{"formula": "Y2InGaO6", "sg": "No. 187", "xc": "LDA", "energy of formation [eV/atom]": -2.9}
{"formula": "HgBe2STe2", "sg": "No. 156", "xc": "PET-OMat-S (machine-learned potential)", "energy of formation [eV/atom]": -0.3}
{"formula": "MAX-phase Ti2CGe", "case": "-1.5% uniaxial strain along [0001]", "xc": "PBE", "computed band gap [eV]": 0.0, "expt.": "unstrained Ti2CGe (P63/mmc): band gap = 0 eV (a metal, no gap)"}
{"formula": "HfCrN2", "sg": "P3m1", "case": "on the lattice of HfWN2", "xc": "PBEsol", "net moment [μB/atom]": 0.6}
{"formula": "CSi9", "sg": "No. 82", "case": "+1.5% shear strain between [100] and [001]", "xc": "r²SCAN", "computed band gap [eV]": 0.9}
{"formula": "Ni3In5Al", "sg": "No. 156", "xc": "PW91", "density of states within about 0.2 eV of the Fermi level [states/eV per atom]": 0.427}
{"formula": "SiSn", "sg": "F-43m", "xc": "PBE", "volume [Å³/atom]": 28}
{"formula": "gamma-Ni2SiO4", "xc": "PBE", "net moment [μB/atom]": 0.6}